Computed values

crystal, space group, case, functional, calculated band gap [eV], experiment
IrAg7, Fm-3m, on the lattice of IrPd7, DFT-PBEsol, 0.00, -
SrZrSbAsO8, Cm, -, DFT-HSE06, 4.76, -
CaSnC2O6, R-3, +1.5% equibiaxial strain in (0001), DFT-PBEsol, 3.54, -
Ti3Ni3PtP4, Cm, -, BEEF-vdW, 0.62, -
LiScHfCoCu2Al3, Pm, -, DFT-HSE06, 0.00, -
CuMnO2, P-1, -, PBE0, 2.82, -
CoAu7Si2, I4/mmm, with the lattice vectors of CoPt7Si2, MS0, 0.00, -
Na2CdSiSeS3, Cmc21, -, MN15-L, 3.02, -
Fe5Ni6Sn, C2/m, -, DFT-r2SCAN, 0.00, -
IrPtCo6Si4, Pm, -, PBEsol+DMFT, 0.00, -
Mg3P2, C2/m, -1.6% biaxial strain in the (001) plane, DD-PBE0, 1.95, unstrained Mg3P2 (Ia-3): band gap = 1.6 eV (approximate value)
Sc2Si4O11, P-1, pressure: 6 GPa, GW (G₀W₀@HSE06), 7.44, -
HfTa2Mn3, I4/mmm, "I4/mmm site ordering, fraction of unlike pairs = 56%", DFT-PBEsol, 0.00, -
Y2As, P4/nmm, -, DFT-r2SCAN, 0.00, -
P2O3, R3m, -, DSH, 7.40, -
chalcopyrite AgGaTe2, -, pressure: 0.5 GPa, DFT-HSE06, 1.23, AgGaTe2 (I-42d) at ambient pressure: band gap = 1.36 eV
PdS2Cl6, P-1, -, DFT-HSE06, 2.87, -
C7H5Cl2NO2, P-1, -, HSE06+D3(BJ), 3.73, -
PbSi4, Imm2, -, DFT-r2SCAN, 0.00, -
Mg2CdSnSe4, Fmmm, -, DFT-PBEsol, 0.00, -
HfTi2Pt4Sb4, C2, -, DFT-HSE06, 1.36, -
RhPdAs, P4/nmm, -, DFT-HSE06, 0.00, -
A15 Mo3Ge, Pm-3n, pressure: 3 GPa, DFT-PBEsol, 0.00, "Mo3Ge (Pm-3n) at ambient pressure: band gap = 0 eV (a metal, no gap)"
Ga2ScB2N5, R3m, with the lattice vectors of Ga2AlB2N5, DFT-r2SCAN, 2.62, -